First-principles data

formula  space group  functional  volume [Å^3/atom]  measured
trigonal MnTaTe<sub>4</sub>  P-3m1, trigonal  r2SCAN+rVV10  27.3  -
tetragonal Nb<sub>9</sub>Mn<sub>4</sub>Ge  I4/mcm, tetragonal  r2SCAN  16.5  -
rhombohedral BaCa<sub>2</sub>MgAg<sub>4</sub>  R-3m, rhombohedral  r2SCAN  27.3  -
orthorhombic CaYAg<sub>2</sub>Ga<sub>4</sub>  Amm2, orthorhombic  r2SCAN  19.6  -
monoclinic Cu<sub>3</sub>B<sub>2</sub>P<sub>2</sub>O<sub>9</sub>(HPO<sub>4</sub>)(OH)<sub>2</sub>  Cc, monoclinic  r2SCAN  9.6  -
monoclinic Zr<sub>2</sub>Nb<sub>3</sub>Si<sub>4</sub>  P2<sub>1</sub>/c, monoclinic  r2SCAN  16.7  -
CsCdScO3  Cmcm  r2SCAN  16.4  -
trigonal La<sub>6</sub>MgGe<sub>2</sub>Se<sub>14</sub>  P3, trigonal  r2SCAN+rVV10  26.5  -
monoclinic Fe<sub>2</sub>Ni<sub>8</sub>Cu  C2/m, monoclinic  r2SCAN  10.8  -
tetragonal ZrTi<sub>2</sub>AgC  P4/mmm, tetragonal  r2SCAN  16.0  -
orthorhombic Nb<sub>5</sub>VMo<sub>6</sub>  Immm, orthorhombic  r2SCAN  16.3  -
tetragonal Sc<sub>2</sub>MgTi  P4/mmm, tetragonal  r2SCAN  22.4  -
monoclinic Ba<sub>2</sub>Rh<sub>2</sub>Ge  C2/c, monoclinic  r2SCAN  25.1  -
KTl₂UCl₆  C2/m, no. 12  r2SCAN+U  34.2  -
Na2CuFeF7  C2/c  r2SCAN+U  12.5  volume = 12.64 Å³/atom (293 K, diffraction)
Mg3CrPt12  P4/mmm  r2SCAN  15.1  -
orthorhombic Hf<sub>2</sub>Rh<sub>5</sub>Ge  Pbam, orthorhombic  r2SCAN  15.1  -
monoclinic C<sub>7</sub>H<sub>8</sub>N<sub>2</sub>O  P2<sub>1</sub>, monoclinic  r2SCAN+rVV10  8.9  volume = 9.45 Å³/atom (100 K, diffraction)
tetragonal Ca<sub>2</sub>NiIr<sub>3</sub>Sn<sub>4</sub>  P-4m2, tetragonal  r2SCAN  21.2  -
rhombohedral Mg<sub>2</sub>Cu<sub>3</sub>Al<sub>2</sub>  R-3m, rhombohedral  r2SCAN  15.5  -
NbSeCl  R3m  r2SCAN+rVV10  20.9  -
tetragonal Pd<sub>7</sub>Ga<sub>2</sub>Sn  I4/mmm, tetragonal  r2SCAN  16.2  -
cubic Na<sub>15</sub>Pb<sub>4</sub>  I-43d, cubic  r2SCAN  30.3  volume = 30.89 Å³/atom (diffraction)
Sr2MgPd4Ge3  P-4m2  r2SCAN  20.1  -
TiBe12  I4/mmm  r2SCAN  8.6  -
orthorhombic BaMg<sub>2</sub>Ga  Cmcm, orthorhombic  r2SCAN  29.4  -
Ca3ZnAl3Si2  P-62m  r2SCAN  20.4  -
monoclinic NpO<sub>2</sub>(SO<sub>4</sub>)  P2<sub>1</sub>/c, monoclinic  r2SCAN+U  15.4  -
HfCu6Ga6  Immm  r2SCAN  13.8  -
orthorhombic SrSn<sub>3</sub>Te<sub>4</sub>  Cmmm, orthorhombic  r2SCAN+rVV10  33.4  -
orthorhombic Mg<sub>2</sub>RhP  Amm2, orthorhombic  r2SCAN  17.0  -
Y6Ge2AsSe3  C2/m  r2SCAN+rVV10  24.6  -